Simulation summary

Calculations on SmS2 in P21/c, #14 with DFT (PBEsol) yield a net magnetic moment of 1.71 μB/atom.
Calculations on Ni2Cu3 in Immm, #71 (+1% isotropic strain within the (100) plane) with AM05 yield a net magnetic moment of 0.04 μB/atom.
Calculations on PbRhF6 in R-3m with LDA+U (remark: doubtful: the smearing may have much effect on the result) yield a net magnetic moment of 0.12 μB/atom.
Calculations on OsHBr2Cl4 in C2/m (-3% biaxial strain in the (100) plane) with r2SCAN+D3(BJ) yield a net magnetic moment of 0.38 μB/atom.
Calculations on HfFe5 in F-43m with DFT (PBEsol) yield a net magnetic moment of 1.67 μB/atom.
With BLYP, we obtain for Ir2NbVO8 in Pmmm a net magnetic moment of 0.06 μB/atom.
Calculations on Ba2IrNiO6 in Fm-3m, #225 with DFT (r2SCAN) (remark: doubtful: the cell isn't fully relaxed) yield a net magnetic moment of 0.50 μB/atom.
With TASK, we obtain for B19 TiAu a net magnetic moment of 0.76 μB/atom.
With DFT (PBEsol), we obtain for NaTbS2 in R-3m, #166 a net magnetic moment of 1.50 μB/atom.
With hybrid DFT (HSE06), we obtain for Ni3Pt4Cu in P4/mmm, #123 (under 10 GPa pressure) a net magnetic moment of 0.57 μB/atom.
With OFR2, we obtain for Hf2MnCo3 in R-3m (-0.5% biaxial strain in the (0001) plane) a net magnetic moment of 0.56 μB/atom.
With rVV10, we obtain for Mn2Rh3Ge in P-3m1, #164 (under 9 GPa pressure) a net magnetic moment of 1.49 μB/atom.
With DFT (PBEsol), we obtain for LiSc2OsO6 in P21/c (+0.5% biaxial strain in the (001) plane) a net magnetic moment of 0.30 μB/atom.
With DFT (PBEsol), we obtain for Co4Ga3Ge in R-3m, #166 a net magnetic moment of 0.21 μB/atom.
Calculations on Cs2MnF4 in Fmmm, #69 with hybrid DFT (HSE06) yield a net magnetic moment of 0.00 μB/atom.
Calculations on LaMnPtGe2 in I-4m2, #119 (-3% isotropic strain within the (001) plane) with DFT (PBEsol) yield a net magnetic moment of 0.00 μB/atom.
With rSCAN, we obtain for LiFeBr2I2 in C2, #5 (+1.5% equibiaxial strain in (001), other strain components zero) a net magnetic moment of 0.00 μB/atom.
With hybrid DFT (HSE06), we obtain for TiVO4 in I41md, #109 (uniaxial strain ∥ [100]: +2%) a net magnetic moment of 0.17 μB/atom.
Calculations on MnAg2 in C2/m, #12 (+1.5% isotropic strain within the (010) plane) with BLYP yield a net magnetic moment of 0.00 μB/atom.
With DFT (PBEsol), we obtain for CrAg3Te4 in P-43m, #215 a net magnetic moment of 0.14 μB/atom.
Calculations on GdPd2Al3 in P6/mmm, #191 with WC yield a net magnetic moment of 1.18 μB/atom.
With DFT (PBEsol), we obtain for L12-ordered CrPt3 (+3% equibiaxial strain in (110), other strain components zero) a net magnetic moment of 0.69 μB/atom. Experiment gives unstrained Cr0.25Pt0.75 (Pm-3m) a saturation moment per atom of 0.63 μB (spontaneous magnetization).
With WC, we obtain for Pd2Ni2Al in I4/mmm, #139 a net magnetic moment of 0.23 μB/atom.
Calculations on FePdNi in I4mm, #107 with hybrid DFT (HSE06) yield a net magnetic moment of 1.46 μB/atom.